lead selenide, (110)-cut slab, thickness t ≈ 13 Å | r2SCAN+rVV10 | conduction band minimum below the vacuum level 3.75 eV
BaSbCl (Cc), (010) surface, 5.3 Å film | PBEsol+D3(BJ) (remark: doubtful: it includes the strain energy of another functional's geometry) | surface energy 0.11 J/m²
AgCuO (P4$_3$22, #95), (100) slab, 4.4 Å thin film | PBEsol | E$_{vac}$ − E$_{VBM}$ 5.35 eV
SnPtS$_2$Se$_2$ (C2/m, #12), two-dimensional (2D) nanosheet, 1L nanosheet | r2SCAN+rVV10+SOC | directionally averaged hole effective mass (harmonic mean) 0.397 m₀
TaW, (100) film, about 10 Å thick | r²SCAN | work function φ 4.00 eV
Ba2FeNiF8 (Cm) | PET-OMat-S (machine-learned potential) | elastic Debye temperature θ$_D$ 288.6 K
SnPbSi3Ge5 (Cm) | LDA | volume per atom 23.3 Å³/atom
niobium disulfide (P4$_2$/mnm, #136), (100) slab, 12.0 Å thin film | LDA | work function φ 5.72 eV
TaNbAsP (Pc, #7) | PBEsol | ΔE$_f$ -0.85 eV atom⁻¹
ordered Zr$_{0.5}$Ti$_{0.5}$O$_2$ (I$\bar{4}$m2, #119), (100) slab, 7.8 Å thin film | r²SCAN | conduction band minimum below the vacuum level 3.65 eV
MnCoP (P$\bar{6}$2m, #189) | PBE | magnetic moment per atom 0.98 μB per atom; vs lab value: MnCoP (Pnma): saturation moment per atom 1.01 μB (powder, magnetization)
alpha-gallium oxide | PET-MAD-S 1.6+D3(BJ) (machine-learned potential) | volume per atom 9.6 Å³/atom; vs lab value: Ga2O3 (C2/m): volume 10.44 Å³/atom (273 K, diffraction)
BaLu$_2$Zr (P$\bar{6}$m2, #187), (11$\bar{2}$0) slab, 6.9 Å thin film | PBE | work function φ 1.51 eV
Mg5Ge (R32), neutral Mg vacancy (next to 3 Ge and 9 Mg), 24-atom cell | PBE | mean outward relaxation of the nearest neighbours around the defect -0.028 Å | maximum atomic displacement in the host lattice 0.162 Å
alpha-germanium monosulfide, two-dimensional (2D) nanosheet, 1L nanosheet | LDA (remark: doubtful: it relaxed to a cell whose proportions differ from the given one's by over 8%) | cleaving energy 0.60 J/m²
HgTe (F-43m), (110) surface, 6.9 Å film | r²SCAN | calculated band-gap energy 0.98 eV; vs lab value: bulk HgTe (zincblende, F-43m): band gap 0.0 eV (298 K, zero-gap, direct)
Y$_2$GeI$_2$ (R$\bar{3}$m, #166), two-dimensional (2D) nanosheet, N = 3 layers | PBE+D3(BJ) | cleaving energy 0.26 J/m²
InBr3, sheet | PBE | conduction band minimum below the vacuum level 4.50 eV
HfZrSi2SeS (Imm2) | PBEsol | ΔE$_f$ -1.20 eV atom⁻¹
chalcopyrite CuTlSe$_2$, (110) slab, 8.3 Å thin film | revPBE | conduction band minimum below the vacuum level 4.56 eV
wolframite-type scandium tantalate, (001) slab, 7.7 Å thin film | PBEsol | E$_{vac}$ − E$_{VBM}$ 6.52 eV
titanium arsenide (P6$_3$/mmc, #194), (11$\bar{2}$0) slab, 9.1 Å thin film | PW91 (remark: doubtful: it includes the strain energy of another functional's geometry) | surface energy 1.40 J/m²
Ga$_4$Al$_2$As$_5$Sb (Pm, #6), Ge replacing Sb (GeSb), substituted fraction x = 1/4 | PBEsol+D3(BJ) (remark: doubtful: it includes the strain energy of another functional's geometry) | substitution energy 0.56 eV
CsRbAgSbCl6 (F-43m) | LDA (VWN) | directionally averaged hole effective mass (harmonic mean) 0.356 m₀